{"compound": "FeCoMn₄O₈", "space_group": "F4̄3m", "method": "r2SCAN", "net magnetic moment μ [μ_B/atom]": 0.64}
{"compound": "Co₃Pt₂Cu₃", "space_group": "P4mm", "method": "LAK", "D(E) averaged from about 0.2 eV below to about 0.2 eV above EF [states/eV per atom]": 0.488, "spin polarisation near the Fermi level [%]": -59.49, "largest atomic spin magnetic moment [μB]": 2.131}
{"compound": "cubic perovskite SrNbO₃", "method": "PBEsol", "lattice parameter a [angstrom]": 4.018, "density [g/cc]": 5.850, "⟨dNN⟩ [angstrom]": 2.175, "min. NN distance for Nb [angstrom]": 2.009, "measured": "a = 4.02 Å (cubic perovskite)"}
{"compound": "GeSSe", "system": "2D form", "method": "HSEsol", "calculated smallest direct gap [eV]": 1.342}
{"compound": "Zn₂LaSbO₆", "space_group": "R3̄", "method": "GW (G0W0 from PBEsol)", "calculated smallest direct gap [eV]": 4.580}
{"compound": "GaAl₂N₃", "space_group": "P3m1", "method": "PBE", "calculated smallest direct gap [eV]": 3.001, "measured": "GaAl2N3 (alloy, P63mc): band gap 4.87 eV (film, optical transmittance and reflectance)"}
{"compound": "L12 Ni₃Mn", "space_group": "Pm3̄m", "method": "PBE", "net magnetic moment μ [μ_B/atom]": 1.18, "measured": "saturation moment per atom 1.1 μB (Cu3Au type, 0 K, ordered state)"}
{"compound": "VSiC₂", "space_group": "P6₃mc", "method": "PBE", "total DOS at the Fermi energy [states/eV per atom]": 0.537}